## cubic TaNi₂In [Fm3̄m, cubic]
hybrid DFT (HSE06) results
remark: without LO-TO splitting
top zone-centre optical mode: 196 cm^-1

## trigonal GeGaSbSe [P3m1, trigonal]
DFT (LDA) results
remark: doubtful: it relaxed to a cell whose proportions differ from the given one's by over 8%
formation energy per atom: -0.18 eV/atom

## rhombohedral KLu₂FeO₆ [R3̄, rhombohedral]
DFT (PBEsol) results
remark: doubtful
average electron effective mass: 2.39 m_0

## monoclinic ordered NbAs₀.₇₅P₀.₂₅ [C2, monoclinic]
DFT (PBEsol) results
modulus of rigidity (Hill average): 102.8 GPa
VRH-averaged elastic modulus E: 260.0 GPa
largest normal-mode wavenumber at the simulation cell's Brillouin-zone center: 354.6 cm^-1
mixing enthalpy with respect to I41md NbAs and I41md NbP: 10.57 meV atom⁻¹
νH: 0.264
polycrystalline longitudinal sound velocity: 6.424 km/s

## hexagonal ZrIrP [P6̄2m, hexagonal]
DFT (LDA) results
N(E) within ~0.2 eV of EF: 0.700 states/eV per atom

## cubic Sr₂RuH₆ [Fm3̄m, cubic]
PET-MAD-S 1.6+D3(BJ) (machine-learned potential) results
V/N: 11.9 Å3/atom
measured: volume = 12.19 Å³/atom (diffraction)

## delta-NbNi₃, [010] axis strained uniaxially by -1%
PET-OMAD-S (machine-learned potential) results
remark: without LO-TO splitting
top zone-centre optical mode: 268 cm^-1

## CaMgC3 [Pmn21]
DFT (LDA) results
remark: doubtful: the cell isn't fully relaxed
formation energy per atom: 0.16 eV/atom

## rhombohedral RbInO₂ [R3̄m, rhombohedral]
r2SCAN+D4 results
average electron effective mass: 0.30 m_0

## CsRb3Pb4I12 [Pm]
AM05 results
remark: doubtful: it includes the strain energy of another functional's geometry
mixing enthalpy with respect to Pnma CsPbI₃ and Pnma RbPbI₃: -0.134 meV atom⁻¹

## Pt4GeSi [P4/mmm]
r2SCAN+SOC results
formation energy per atom: -0.55 eV/atom

## orthorhombic ordered KIn₀.₅Ga₀.₅H₂ [Amm2, orthorhombic]
DFT (r2SCAN) results
largest normal-mode wavenumber at the simulation cell's Brillouin-zone center: 1622 cm^-1
mixing enthalpy with respect to Cmcm KGaH₂ and Cmcm KInH₂: 4.828 meV atom⁻¹

## monoclinic La₂Fe₂Al₂C [C2/m, monoclinic]
hybrid DFT (HSE06) results
V/N: 19.0 Å3/atom

## Ir2Cu2Ag [C2/m]
DFT (r2SCAN) results
lowest optical-branch frequency at the BZ center (negative for an imaginary mode): 50.89 cm^-1

## tetragonal SrCa₂Ga [P4mm, tetragonal]
hybrid DFT (HSE06) results
lowest optical-branch frequency at the BZ center (negative for an imaginary mode): 81.46 cm^-1

## LaAlGe [I41md]
DFT (PBEsol) results
formation energy per atom: -0.74 eV/atom